Simulation summary

crystal	symmetry	method	result	observed
ThMnNi4	F-43m	r2SCAN meta-GGA	maximum local magnetic moment 4.12 μB; μ_0M 0.70 T; absolute value of the spin polarization at E_F 37 %; energy advantage of parallel spin alignment over the best alternative arrangement 85 meV per magnetic atom	-
Mn₃Ge	I4mm	r2SCAN meta-GGA	maximum local magnetic moment 3.49 μB; absolute value of the spin polarization at E_F 0.0 %	Mn3Ge (hexagonal, breathing kagome, P63/mmc): ordered moment 2.2 μB (for Mn, 10 K, polarized neutron diffraction)
CaFeO₂Br	Cmcm	r2SCAN+rVV10	maximum local magnetic moment 3.66 μB; μ_0M 0.00 T; energy advantage of parallel spin alignment over the best alternative arrangement -159 meV per magnetic atom	-
Gd₄CH₂Se₃	P6₃/mmc	DFT (PBE)	maximum local magnetic moment 6.89 μB; μ_0M 0.00 T; energy advantage of parallel spin alignment over the best alternative arrangement -2 meV per magnetic atom	-
Sr2MnGaO5	Ima2	r2SCAN meta-GGA	maximum local magnetic moment 3.14 μB; μ_0M 0.00 T; energy advantage of parallel spin alignment over the best alternative arrangement -54 meV per magnetic atom	ordered moment 3.16 μB (for Mn, neutron powder diffraction)
LaYFe₂I	P3m1	DFT (PBE)	maximum local magnetic moment 1.25 μB; μ_0M 0.19 T; absolute value of the spin polarization at E_F 9 %; energy advantage of parallel spin alignment over the best alternative arrangement 0.0 meV per magnetic atom	-
Tl₄MnBr₆	Im3̄m	r2SCAN+U+rVV10	maximum local magnetic moment 4.58 μB; μ_0M 0.00 T; energy advantage of parallel spin alignment over the best alternative arrangement -1 meV per magnetic atom	-
LiMnI3	R3c	r2SCAN+U+rVV10	maximum local magnetic moment 4.60 μB; μ_0M 0.00 T; energy advantage of parallel spin alignment over the best alternative arrangement -19 meV per magnetic atom	-